DFT results

1. Zr₂₇O₄₉ in P3m1, -0.8% biaxial strain in the (11-20) plane: PBEsol atomic volume 11 Å³ per atom
2. CrMoS₄Cl in P4/nmm: r2SCAN+rVV10 density of states within about 0.4 eV of the Fermi energy 0.237 states/eV per atom, Voigt–Reuss–Hill shear modulus 17.79 GPa, polycrystalline Young's modulus (Hill) 45.83 GPa, largest on-site spin moment 2.774 μ_B, VRH Poisson's ratio 0.288
3. Mg₃La₃RuPd₂ in P-62m: BLYP density of states within about 0.2 eV of the Fermi energy 0.708 states/eV per atom
4. LiTaOsSn in F-43m: optB88-vdW compression modulus 176 GPa
5. Ba2In5Al3 in P-4m2, -0.75% biaxial strain in the (001) plane: r²SCAN (remark: doubtful) density of states within about 0.2 eV of the Fermi energy 0.246 states/eV per atom
6. FeCu3C6N6 in P-31m: WC density of states within about 0.4 eV of the Fermi energy 0.467 states/eV per atom, spin polarisation near the Fermi level -35.78 %, largest on-site spin moment 0.494 μ_B
7. V₄ZrS₁₀ in P-3m1: HSE06 largest on-site spin moment 1.246 μ_B
8. Cs₂TaOBr₅ in I4mm, at 4.5 GPa: HSE06 relative volume change -21.60 %
9. Bi2Si2O7 in Fd-3m: TM electron band mass 0.37 m₀
10. C₁₀H₄Br₂N₄S₄ in P2₁/c: HSE06+D3(BJ) atomic volume 15 Å³ per atom; vs lab value: volume 15.41 Å³/atom (296 K, diffraction)
11. Sc₂AlGaN₄ in Pm: SCAN+rVV10 (remark: doubtful) harmonic mean of the directional hole effective masses 1.222 m₀
12. barium hexafluoroiridate(IV) in R-3m, +3% uniaxial strain along [11-20]: r²SCAN magnetization M 0.1 μ_B/atom
13. SrMg5P4 in P-3m1: GLLB-SC computed lowest direct bandgap 3.325 eV
14. CaAu₂GeS₂Se₂ in C2: HSE06+D3 computed bandgap 1.9 eV
15. Li₂HgSiSe₄ in Aem2: PBEsol+D3(BJ) harmonic mean of the directional hole effective masses 0.903 m₀
16. LiCd₂GaS₄ in I-4: HSE06 electron band mass 0.23 m₀